Computed values

| formula | symmetry | case | measured | method | volume [Å³/atom] |
|---|---|---|---|---|---|
| Sn2Ru | I4/mcm | (100)-plane biaxial strain: -0.8% | unstrained Sn2Ru (I4/mcm): volume 19.37 Å³/atom (diffraction) | r2SCAN meta-GGA | 19.4 |
| LaBN2 | R-3m | -1.5% biaxial strain in the (10-10) plane | unstrained LaBN2 (P-1): volume 12.64 Å³/atom (diffraction) | PET-MAD-S 1.6 (machine-learned potential) | 16.4 |
| Ga4PAs2Sb | P-42m | - | - | DFT (PBEsol) | 23.4 |
| PdPt2Bi2 | R-3m | - | - | HSE06 hybrid DFT | 21.2 |
| SnHgAs2 | I-42d | - | - | PET-OMat-S (machine-learned potential) | 29.9 |
| PdPt4 | R-3m | - | - | PET-OMAD-S (machine-learned potential) | 14.9 |
| Cu3Mg2Ge | R-3m | - | - | r2SCAN+SOC | 14.5 |
| In3Cu2La | P6/mmm | - | - | HSE06 hybrid DFT | 21.6 |
| Bi3SbSe2Te4 | R3m | - | - | rVV10 | 33.4 |
| ZrHf2S3Se3 | P3m1 | - | - | rVV10 | 24.3 |
| NbTa2N3 | Amm2 | - | - | DFT (PBEsol) | 10.6 |
| V3Ba2O9 | P2_1 | +1.5% uniaxial deformation along [001] | unstrained V3Ba2O9 (P21): volume 14.70 Å³/atom (diffraction) | HSE06 hybrid DFT | 15.2 |
| CdSe | P4_2/mnm | - | CdSe (P63mc): volume 28.05 Å³/atom (diffraction) | r2SCAN meta-GGA | 30.3 |
| Si2CGe | Pmm2 | - | - | PET-MAD-S 1.6 (machine-learned potential) | 15.4 |
| ordered Sn0.25Si0.75 | Cmcm | - | - | PET-OMAD-S (machine-learned potential) | 23.2 |
| Pt3Pd3Ag3AlIn2 | Cmm2 | - | - | PET-OMat-S (machine-learned potential) | 16.7 |
| Ag3BiS4 | I-42m | - | - | TM | 24.5 |
| W2NbZrC2 | Pm | - | - | DFT (PBEsol) | 13.6 |
| AgSc5S8 | F-43m | - | - | DFT (PBEsol) | 21.3 |
| WMo5 | P4/mmm | - | - | PET-OMat-S (machine-learned potential) | 15.9 |
| CdHg2Zn2Se5 | I-4m2 | -1% biaxial strain in the (001) plane | - | DFT (PBEsol) | 25.8 |
| LaPd3Au2 | P6/mmm | - | - | r2SCAN meta-GGA | 19.5 |
| AgAl | I41/amd | - | AgAl (R-3m): volume 17.18 Å³/atom (diffraction) | r2SCAN meta-GGA | 16.5 |
| BeLiKTe2 | P3m1 | - | - | PET-OMAD-S+D3(BJ) (machine-learned potential) | 24.7 |